First-principles data

According to PW91, SnO2 (P6222) has an average volume per atom of 23.2 Å³/atom. Measurements on SnO2 (P42/mnm) find a volume of 11.92 Å³/atom (diffraction).